In the lab, GaP (F-43m) shows a thermal conductivity of 77 W/(m K) (300 K, handbook value). In the lab, GaP (zincblende, F-43m) shows a thermal conductivity of 0.8 W/(cm K) (300 K) and a thermal conductivity of 110 W/(m K) (298 K). According to PET-OMat-S+D3(BJ) (machine-learned potential), wurtzite GaP [P63mc] has an average κ_L at 300 K of 107.6 W m⁻¹ K⁻¹, an in-plane (⊥ c) lattice thermal conductivity at 300 K of 111.8 W m⁻¹ K⁻¹, a c-axis lattice thermal conductivity at 300 K of 99.13 W m⁻¹ K⁻¹ and an average κ_L at 300 K (isotopically pure) of 119.0 W m⁻¹ K⁻¹. According to PET-OMat-S (machine-learned potential), GaAl3Sb4 [P3m1] has an average κ_L at 300 K of 22.11 W m⁻¹ K⁻¹, an in-plane (⊥ c) lattice thermal conductivity at 300 K of 23.57 W m⁻¹ K⁻¹, a c-axis lattice thermal conductivity at 300 K of 19.20 W m⁻¹ K⁻¹ and an average κ_L at 300 K (isotopically pure) of 22.43 W m⁻¹ K⁻¹. Experimentally, KMgF3 (Pm-3m) has a thermal conductivity of 10 W/(m K) (295 K). According to PET-MAD-S 1.6+D3(BJ) (machine-learned potential), parascandolaite (potassium magnesium fluoride) has an average κ_L at 300 K of 8.329 W m⁻¹ K⁻¹ and an average κ_L at 300 K (isotopically pure) of 8.413 W m⁻¹ K⁻¹. At the PET-OMat-S (machine-learned potential) level, ordered Sc0.5Al0.5N [No. 156] shows an average κ_L at 300 K of 50.64 W m⁻¹ K⁻¹, an in-plane (⊥ c) lattice thermal conductivity at 300 K of 60.68 W m⁻¹ K⁻¹, a c-axis lattice thermal conductivity at 300 K of 30.57 W m⁻¹ K⁻¹ and an average κ_L at 300 K (isotopically pure) of 50.67 W m⁻¹ K⁻¹.